Compound, Space group, Case, Method, Remark, Result, lab value
B3 zinc monoxide, -, "substitutional tin impurity at the zinc site, substitution level 1/16", AM05, -, computed largest energy gap near the Fermi level 1.015 eV; computed gap between the highest occupied and lowest unoccupied levels 1.015 eV, "undoped ZnO (zinc blende, F-43m): band gap 3.27 eV"
tetragonal MgCdHg6S8, "P-42m, #111", "neutral cadmium-on-mercury antisite defect (site 1 of 3), periodic cell with 32 atoms", N12-SX, -, computed largest energy gap near the Fermi level 1.208 eV; computed gap between the highest occupied and lowest unoccupied levels 1.208 eV, -
tetragonal BeAg2SiTe4, "I-4, #82", "substitutional tin impurity at the silicon site, substitution level 1/4", HSEsol, -, computed largest energy gap near the Fermi level 1.371 eV; computed gap between the highest occupied and lowest unoccupied levels 1.371 eV, -
tetragonal stannic sulfide, "I4_1/amd, #141", "substitutional silicon impurity at the tin site, substitution level 1/8", HSE06 hybrid DFT, -, computed largest energy gap near the Fermi level 1.861 eV; computed gap between the highest occupied and lowest unoccupied levels 1.861 eV, "undoped SnS2 (2H, P-3m1): band gap 2.2 eV (indirect)"
cubic plumbous chloride, "Fm-3m, #225", "neutral chlorine self-interstitial, periodic cell with 24 atoms", DSH, "doubtful: the cell, or its vacuum, may be too small for this result", computed largest energy gap near the Fermi level 3.197 eV; computed gap between the highest occupied and lowest unoccupied levels 1.917 eV, "PbCl2 (Pnma): band gap 4.86 eV (probably a direct gap, at an unstated temperature, from optical spectra, on microcrystals embedded in NaCl)"
KNbP2O8, C2/c, -, HSE12, -, computed largest energy gap near the Fermi level 4.929 eV; computed gap between the highest occupied and lowest unoccupied levels 4.929 eV, -
monoclinic PbSnSSe, "P2_1/m, #11", "substitutional tellurium impurity at the selenium site, substitution level 1/8", HSE06 hybrid DFT, "doubtful: the cells may differ in a second way, such as a distortion that only some of them made, so their differences needn't come from the stated change", computed largest energy gap near the Fermi level 1.074 eV; computed gap between the highest occupied and lowest unoccupied levels 1.074 eV, -
monoclinic N2H3I3, "P2_1/m, #11", "neutral iodine vacancy (site 2 of 3), periodic cell with 32 atoms", r2SCAN+rVV10, -, computed largest energy gap near the Fermi level 0.521 eV; computed gap between the highest occupied and lowest unoccupied levels 0.521 eV, -
rhombohedral scandium sesquiselenide, "R-3, #148", -, DFT-LDA, -, computed largest energy gap near the Fermi level 0.908 eV; computed gap between the highest occupied and lowest unoccupied levels 0.908 eV, Sc2Se3 (Fddd): band gap 2.13 eV
tavorite-type LiNiSO4F, -, "neutral sulfur vacancy, periodic cell with 32 atoms", HSE06 hybrid DFT, -, computed largest energy gap near the Fermi level 3.288 eV; computed gap between the highest occupied and lowest unoccupied levels 3.288 eV; M_tot per cell 0.000 μB; largest atomic spin magnetic moment 1.787 μB, -
trigonal W3MoSe2Te6, "P3m1, #156", "neutral interstitial helium, periodic cell with 36 atoms", HSE06 hybrid DFT, -, computed largest energy gap near the Fermi level 0.716 eV; computed gap between the highest occupied and lowest unoccupied levels 0.716 eV, -
rhombohedral BaNiSe2O8, "R-3, #148", "substitutional bromine impurity at the oxygen site (3-fold site), substitution level 1/32", DD-RSH-CAM, doubtful, computed largest energy gap near the Fermi level 3.234 eV, -
Sc2VO5, I-4, "Al substituting for V (4-fold site), 1 in 5", HSE06 hybrid DFT, doubtful, computed largest energy gap near the Fermi level 2.036 eV, -
orthorhombic Sb2SeTe2, "Pnma, #62", "neutral selenium self-interstitial, periodic cell with 40 atoms", HSE06 hybrid DFT, doubtful, computed largest energy gap near the Fermi level 0.663 eV; computed gap between the highest occupied and lowest unoccupied levels 0.663 eV, "undoped Sb2SeTe2 (alloy, R-3m): band gap 0.38 eV (4.2 K, infrared transmission)"
Zr3GeO8, I-42m, "Ti substituting for Zr (4-fold site), 1 in 6", HSE06 hybrid DFT, -, computed largest energy gap near the Fermi level 4.883 eV; computed gap between the highest occupied and lowest unoccupied levels 4.883 eV, -
rhombohedral Cd5HgSSe5, "R3, #146", -, DFT (PBEsol), -, computed largest energy gap near the Fermi level 0.327 eV; computed gap between the highest occupied and lowest unoccupied levels 0.327 eV, -